How well do first-principles methods describe C9H20N4 (Cmc21)?

Volume: calculated: r²SCAN+rVV10 7.73 Å³/atom | measured: 8.17 Å³/atom (200 K, diffraction)